## Na4OBr2 (I4/mmm, #139), (001) face, 14.5 Å thick film
LDA results
electron affinity: 2.34 eV

## Sc2BiSbSe2Te4, atomically thin sheet
PET-OMAD-S (machine-learned potential) results
energy of mixing from BiSb3Se2Te4 and BiSc3Se2Te4 as such sheets: 4.665 meV/atom

## PdNiSi2 (Pmn21), (100) surface, 3.4 Å film
SevenNet-0 (machine-learned potential) results
surface energy: 0.98 J/m2

## body-centered cubic molybdenum, (110) face, 17.6 Å thick film
revPBE results
density of states within about 0.2 eV of the Fermi level: 0.761 states/eV per atom

## titanium aluminum oxide (TiAlO3) (R3c, #161)
vdW-DF-C09 results
density of states within about 0.4 eV of the Fermi level: 0.495 states/eV per atom
spin polarisation near the Fermi level: 92.24 %
largest spin moment on one atom: 0.890 μB

## sodium lithium rhodium oxide (Na2LiRh3O6) (C2/m, #12)
PBE results
lattice constant a: 5.433 Å
lattice constant b: 9.403 Å
lattice constant c: 5.355 Å

## Al3Sb2P (Cmc21), (100) surface, 12.5 Å film
PBE results
ionization potential: 5.11 eV

## Sb2SeTe2 (R3m, #160)
PBE+D3(BJ) results
lattice constant a: 4.195 Å
lattice constant c: 29.07 Å
density: 6.497 g/cm³
mean distance to the nearest neighbour: 2.954 Å
mean spacing of the layers: 9.691 Å

## orthorhombic germanium selenide, atomically thin sheet, number of layers: 2
LDA results
ionization potential: 4.47 eV
measured: GeSe (orthorhombic (GeS-type, Pnma)): ionisation energy = 5.47 eV (photoemission)

## W2MoSe3Te3, atomically thin sheet
r2SCAN results
remark: doubtful
electron affinity: 4.23 eV

## niobium tin sulfide (Nb3SnS8) (Imm2, #44), neutral Va_{Nb} center (site 2 of 2), 24-atom supercell, elemental reference states
PET-OMAD-S (machine-learned potential) results
remark: doubtful: it includes the strain energy of another functional's geometry
formation energy: 3.60 eV

## Ta2Mo3 (Fmmm), (010) surface, 9.2 Å film
MACE-MPA-0 (machine-learned potential) results
surface energy: 2.62 J/m2

## fluorite cadmium fluoride (Fm-3m, #225)
HSE06@PBE results
calculated smallest direct gap: 5.486 eV
measured: smallest direct gap = 8.7 eV

## ordered Hf0.25Zr0.75S2 (P1, #1), neutral Va_{Zr} center (site 1 of 3), 24 atoms per supercell
PBEsol results
remark: doubtful: the moment doesn't fit the electron count, so bands are partly filled on this k-mesh
calculated widest gap near the Fermi level: 0.708 eV
calculated gap between filled and empty levels: 0.000 eV

## fcc silver, neutral Va_{Ag} center, 27 atoms per supercell
PBE results
remark: doubtful
density of states within about 0.4 eV of the Fermi level: 0.271 states/eV per atom

## CrB-type NiHf
LDA results
calculated band gap: 0.00 eV

## Fe2Si (diiron silicide) (I4/mmm, #139)
LDA results
density of states within about 0.2 eV of the Fermi level: 0.777 states/eV per atom
mean Fermi velocity: 2.821 10⁵ m/s
spin polarisation near the Fermi level: 31.18 %
largest spin moment on one atom: 1.151 μB

## sodium cadmium tin sulfide (Na2CdSnS4) (I-42m, #121), (001) face, 13.1 Å thick film
HSE06@PBE results
electron affinity: 5.28 eV

## Cd3SSeTe (P3m1), (11-20) surface, 4.3 Å film
PET-OMat-S+D3(BJ) (machine-learned potential) results
surface energy: 0.35 J/m2

## ordered Sn0.5Ge0.5N (Ima2, #46), (010) face, 3.9 Å thick film
PBE results
calculated band gap: 1.02 eV

## BiSbSe3 (R3m, #160), neutral Bi_{Sb} center, -0.5% biaxial strain in the (0001) plane, 35-atom supercell
r2SCAN results
calculated widest gap near the Fermi level: 0.203 eV
calculated gap between filled and empty levels: 0.203 eV

## TlCsClI (P4mm, #99), neutral Cs_{Tl} center, 32 atoms per supercell
HSE06 results
calculated widest gap near the Fermi level: 3.430 eV
calculated gap between filled and empty levels: 3.430 eV

## Na2TaNbO6 (R-3)
PBE results
remark: doubtful: it includes the strain energy of another functional's geometry
formation energy: -2.60 eV/atom

## cubic cesium hexafluoroaluminate (Fm-3m, #225), (110) face, 6.5 Å thick film
PBEsol results
surface energy: 0.21 J/m2

## intermetallic Fe5Co4Pt (P4/mmm, #123)
PET-OMat-S (machine-learned potential) results
bulk modulus: 181 GPa

## CaH2O2 (P-3m1), sheet, 2 layers
r²SCAN+D3(BJ) results
cleavage energy: 0.53 J/m2

## SnCsIBr2 (P4/mmm, #123)
r2SCAN results
volume: 42.8 Å³/atom

## Tl3AsSe3 (thallium arsenic selenide) (R3m, #160), neutral As_{i} center, 28-atom supercell, elemental reference states
PET-MAD-S 1.6 (machine-learned potential) results
formation energy: 1.23 eV

## platinum nickel silicide (PtNiSi2) (Pmn2_1, #31), (100) face, 3.5 Å thick film
PBEsol results
surface energy: 1.86 J/m2

## tin germanide (Sn4Ge3) (C2/m, #12), (001) face, 18.5 Å thick film
PBE results
work function: 4.15 eV

## ordered In0.5Ga0.5Se (R3m, #160), atomically thin sheet, number of layers: 4
PBE+D3 results
calculated band gap: 0.60 eV

## Ru (ruthenium) (Fm-3m, #225), (111) face, 6.5 Å thick film
r2SCAN results
work function: 5.04 eV
measured: Ru (hcp, P63/mmc): work function = 4.7 eV